alpha-ReCsO₄ (I4₁/amd, No. 141) by GGA-PBEsol => a 5.908 angstrom, c 14.65 angstrom, crystal density 4.976 g/cc [experiment: ReCsO4 (orthorhombic H0_4, Pnma): density = 4.99 g/cm³]
Sb₂SeTe₂, 2D slab, εxx = +1.5%, other strain components zero, x ∥ shortest lattice vector by r2SCAN meta-GGA (remark: doubtful) => VBM depth below vacuum 5.14 eV
ordered Si₀.₅Ge₀.₂₅Sn₀.₂₅ (Cm, No. 8), under uniaxial strain of -1.2% in the [100] direction by DFT-LDA => longest Ge–X distance (X = first-shell neighbor) 2.607 angstrom, ⟨ε⊥⟩ 0.307 %
Al3GaP4 (P-43m), -0.8% biaxial strain in the (111) plane by GW (G0W0@PBEsol) => calculated direct band gap 2.148 eV
Ni₃SO₆ (R3, No. 146), +0.75% equibiaxial strain in (0001) by GGA-PBE (remark: not the ground state) => highest spin moment of any atom 1.579 μB, ΔE vs. the undeformed cell 1.223 meV per atom, average in-plane stress (σxx + σyy)/2 (tensile > 0) 2.662 GPa
TiHfBiLiO₆ (F-43m, No. 216), at a pressure of 12 GPa by PET-OMat-S (machine-learned potential) => mean atomic volume 11.9 Å³/atom
In₆Se₇ (P2₁/m, No. 11), under uniaxial strain of -1.6% in the [010] direction by GGA-PBEsol => mean atomic volume 25.2 Å³/atom [experiment: unstrained In6Se7 (P21): volume = 25.55 Å³/atom (diffraction)]
PtNbSSe₃ (P3m1, No. 156) by GGA-PBE (remark: doubtful: it includes the strain energy of another functional's geometry) => ΔHf -0.61 eV per atom
NaLiTaNbO6 (R3), -2.4% biaxial strain in the (0001) plane by GGA-PBE => effective mass of electrons 1.57 m0
GaCr₃B₄ (Pmmm, No. 47) by PET-OMat-S (machine-learned potential) => lowest zone-center optical phonon frequency (negative if imaginary) 129.0 1/cm
Li2NbPO6 (R3) by GGA-PBE => mean atomic volume 10.0 Å³/atom
Li₃PS₄ (I-42m, No. 121), under uniaxial strain of +2% in the [110] direction by GW (G0W0@PBE) => calculated direct band gap 4.704 eV
GaSc₆N₇ (C2/m, No. 12) by GGA-PBEsol => crystal density 4.751 g/cc, mean nearest-neighbour distance 2.204 angstrom, a 13.73 angstrom, lattice constant b 3.139 angstrom, c 7.673 angstrom, conventional unit-cell parameter β 112.4 °
Bi₂Hg (P6/mmm, No. 191) by GGA-PBE => single-crystal elastic constant C13 20.00 GPa, single-crystal elastic constant C33 91.99 GPa, single-crystal elastic constant C44 8.32 GPa, directionally averaged bare plasma frequency 7.243 eV, bare in-plane plasma frequency ωp,ab 6.774 eV, Drude plasma frequency for light polarized along c 8.101 eV
AlLa₃O₆ (Cm, No. 8) by GGA-PBEsol (remark: doubtful) => harmonic mean of the directional hole effective masses 1.929 m0
Sn₃PbBa₂O₉ (P4/mmm, No. 123), under uniaxial strain of +3% in the [100] direction by GGA-PBE => ΔE vs. the undeformed cell 7.443 meV per atom, applied uniaxial stress (σ > 0 for tension) 5.512 GPa
InTi₃ (Pm-3m, No. 221) by WC => calculated VBM–CBM gap 0.00 eV
WZrGe₂ (Pmmn, No. 59) by GGA-PBE => calculated VBM–CBM gap 0.00 eV
Ca₂PbF₆ (P-3m1, No. 164) by GGA-PBEsol => harmonic mean of the directional hole effective masses 4.410 m0, Hill shear modulus 31.41 GPa, VRH-averaged elastic modulus E 83.46 GPa, single-crystal elastic constant C11 115.3 GPa, single-crystal elastic constant C12 60.32 GPa
Hg₂Pb₃S₃Se₂ (R3m, No. 160) by PET-OMat-S (machine-learned potential) => mean atomic volume 26.0 Å³/atom
ordered AlP₀.₈As₀.₂ (Imm2, No. 44), under uniaxial strain of -2% in the [100] direction by PBE+D3(BJ) => calculated VBM–CBM gap 1.21 eV
HfMgSb₂ (R-3m, No. 166) by DFT-LDA => crystal density 7.659 g/cc, mean nearest-neighbour distance 2.884 angstrom, a 4.001 angstrom, c 20.94 angstrom, ⟨dNN⟩ (Sb site, 6-fold coordination) 2.895 angstrom
Ti₂Bi₂O₇ (Fd-3m, No. 227) by GGA-PBEsol => ΔHf -2.31 eV per atom
ordered HgSe₀.₈Te₀.₂ (I-4m2, No. 119) by HSEsol => calculated VBM–CBM gap 0.00 eV
Ga6PNAs3Sb (Cm), -1% biaxial strain in the (010) plane by GGA-PBEsol => near-Fermi-level density of states (DOS, window half-width ≈ 0.4 eV) 0.086 states/eV per atom
Co₂Pd₂GeSi₃ (Pm, No. 6) by PET-OMat-S (machine-learned potential) => ΔHf -0.47 eV per atom
CuPt-ordered Ga₀.₅Al₀.₅As, under uniaxial strain of -0.75% in the [0001] direction by SevenNet-l3i5 (machine-learned potential) (remark: without LO-TO splitting) => maximum zone-center phonon frequency (no LO-TO splitting) 335 1/cm
SrTiO3 (P4mm) by revPBE => effective mass of electrons 0.65 m0 [experiment: SrTiO3 (Pm-3m): electron mass = 1.3 m_e (density-of-states, degenerate n-type, Schottky barrier tunnelling)]
Rb4PBr (P-6m2) by PBE+D3(BJ) => single-crystal elastic constant C44 8.52 GPa
SnZrPb₂O₆ (P4/mmm, No. 123) by GGA-PBEsol => effective mass of electrons 0.26 m0
tetragonal Nb₅Ge₃, -1.5% equibiaxial strain in (110) by CHGNet 0.3.0 (machine-learned potential) => ΔE vs. the undeformed cell 3.270 meV per atom, average in-plane stress (σxx + σyy)/2 (tensile > 0) -2.100 GPa
galena (PbS) (Fm-3m, No. 225), at a pressure of 1 GPa by r2SCAN meta-GGA => mean atomic volume 26.2 Å³/atom [experiment: PbS (Fm-3m) at ambient pressure: volume = 26.15 Å³/atom (diffraction)]